Calculated properties

Within DFT (r2SCAN), Al₃GaP₂As₂ in #38 (+0.8% uniaxial strain along [100]) is found to have a V/N of 21.7 Å^3/atom.
Within DFT (PBEsol), 4H-germanium (+3.6% biaxial strain in the (11-20) plane) is found to have a V/N of 24.1 Å^3/atom. In experiments on unstrained Ge (Fd-3m), the volume is 22.64 Å³/atom (298 K, diffraction).
BaSn₃Te₄ in #65 was studied in DFT (r2SCAN), where its V/N equals 35.5 Å^3/atom.
Within DFT (PBEsol), NaAgS in #216 is found to have a V/N of 19.9 Å^3/atom.
Within SCAN+rVV10, W2Mo2S7Se in P3m1 (+0.75% biaxial strain in the (0001) plane) is found to have a V/N of 18.6 Å^3/atom.
Within SCAN+rVV10, CsRb₂InCl₄ in #10 is found to have a V/N of 35.8 Å^3/atom.
Zr₂AuC in #194 was studied in hybrid DFT (HSE06), where its V/N equals 16.9 Å^3/atom.
InAlS₃ in #12 was studied in rVV10, where its V/N equals 23.7 Å^3/atom.
Within SevenNet-0 (machine-learned potential), Ni₂PdO₄ in #65 (remark: not the ground state) is found to have a V/N of 11.0 Å^3/atom.
NbOsRh₂ in #12 was studied in hybrid DFT (HSE06), where its V/N equals 14.4 Å^3/atom.
Within rVV10, HfWS₂Te₂ in #156 is found to have a V/N of 24.3 Å^3/atom.
Within DFT-LDA, MoPt₂Ni in #123 (remark: doubtful) is found to have a V/N of 13.7 Å^3/atom.